DFT results

BiSbTe3 (space group C2/m) / r²SCAN (remark: doubtful: it includes the strain energy of another functional's geometry) / formation enthalpy -0.2 eV atom⁻¹
ordered Si0.625Ge0.375 (space group P-43m), uniaxial strain ∥ [110]: -2.25% / SevenNet-0 (machine-learned potential) (remark: without LO-TO splitting) / maximum zone-center phonon frequency (no LO-TO splitting) 374 1/cm
CaB2SnO6 (space group R-3) / PBE / theoretical minimum vertical band gap 4.029 eV
InGa4AlP6 (space group Cm) / PBE / orientationally averaged effective hole mass (harmonic average) 0.261 m₀
ordered Cd0.2Mg0.8S (space group P3m1) / PET-OMat-S (machine-learned potential) / mean atomic volume 24 Å^3/atom
PbZnTe2 (space group P3m1) / SevenNet-l3i5 (machine-learned potential) (remark: without LO-TO splitting) / maximum zone-center phonon frequency (no LO-TO splitting) 169 1/cm
HfTiNi2Si4 (space group Pm), +1% uniaxial strain along [100] / MACE-MPA-0 (machine-learned potential) / mean atomic volume 14 Å^3/atom
titanium(IV) oxide-II, -3% (010) biaxial strain / GFN1-xTB (tight binding) / mean atomic volume 9 Å^3/atom [experiment: unstrained TiO2 (P42/mnm): volume 10.41 Å³/atom (diffraction)]